First-principles data

compound & space group & system & experiment & functional & remark & result \\
\hline
wurtzite BeO & P6_3mc, #186 & - & thermal conductivity = 2.5 W/(cm K) (approximate), thermal conductivity = 370 W/(m K) (bromellite, in the basal plane), thermal conductivity = 240 W/(m K) (99.5% pure ceramic) & PBEsol & - & minimum optical phonon frequency ω_min at the Γ point (imaginary modes negative) 323.7 cm⁻¹; isotropic average of the lattice thermal conductivity tensor at 300 K 367.5 W/m·K; in-plane (⊥ c) lattice thermal conductivity at 300 K 368.4 W/m·K; c-axis lattice thermal conductivity at 300 K 365.8 W/m·K; Tr(κL)/3 at 300 K with zero isotopic mass variance 375.4 W/m·K \\
Ta-Co-Al compound TaCo2Al & P4/mmm, #123 & - & - & r²SCAN & without LO-TO splitting & maximum zone-center phonon frequency (no LO-TO splitting) 358 cm⁻¹ \\
Al2InPAs2 & I-4m2, #119 & -0.75% biaxial strain in the (001) plane & - & PBEsol & doubtful & me* 0.11 m_e \\
KO3Br & R3m & - & volume = 16.95 Å³/atom (diffraction) & r²SCAN & - & volume 17 Å^3/atom \\
Pt & Fm-3m & - & Debye temperature = 225 K & r²SCAN & - & Debye temperature (elastic) 206.0 K \\
Zn4SeS3 & P-43m, #215 & - & - & PBEsol & - & E_form -0.8 eV/atom \\
rock salt NaF & Fm-3m, #225 & - & a = 4.62 Å (cubic), density = 2.802 g/cm³ (NaCl structure) & PBEsol & - & lattice parameter along the a axis 4.628 Å; calculated density 2.814 g/cm3; mean distance to the closest neighbouring atom 2.314 Å; average distance d_avg from Na to the 6 nearest atoms 2.314 Å \\
wurtzite ZnO & P6_3mc, #186 & +0.75% uniaxial strain along [0001] & unstrained ZnO (P63mc): band gap = 3.2 eV (300 K) & PBE0@PBE & - & calculated direct band gap 3.304 eV \\
niccolite (NiAs) & - & at 2 GPa & NiAs (NiAs type, P63/mmc) at ambient pressure: a = 3.61, c = 5.02 Å; NiAs (hexagonal, P63/mmc) at ambient pressure: density = 7.57 g/cm³ & PBEsol & - & lattice parameter along the a axis 3.586 Å; length of lattice vector c 4.926 Å; calculated density 8.090 g/cm3; mean distance to the closest neighbouring atom 2.409 Å; minimum first-shell distance around As 2.409 Å; largest As–ligand distance in the first coordination shell 2.409 Å \\
Nb3Sb & Pm-3n & -3.6% uniaxial strain along [001] & - & PBEsol & doubtful & D(E) averaged from about 0.2 eV below to about 0.2 eV above EF 0.470 states/eV per atom \\
gallium aluminum arsenide (GaAlAs2) & R-3m, #166 & - & - & PBEsol & - & calculated bandgap 0.0 eV \\
hafnium niobium silicide (HfNbSi) & P3m1, #156 & - & - & LDA & - & D(E) averaged from about 0.2 eV below to about 0.2 eV above EF 0.593 states/eV per atom; ⟨vF⟩ 4.677 10⁵ m/s \\